C18H12N6O4Zn (C2): theory against experiment

### Volume
| source | value | notes |
|---|---|---|
| measured | 10.78 Å³/atom | 293 K, diffraction |
| r2SCAN+rVV10 | 10.23 Å³/atom | calculated |